First-principles data

* YOF (space group Pnma): r²SCAN volume 13 Å³/atom; vs experiment: YOF (R-3m): volume = 13.10 Å³/atom (diffraction)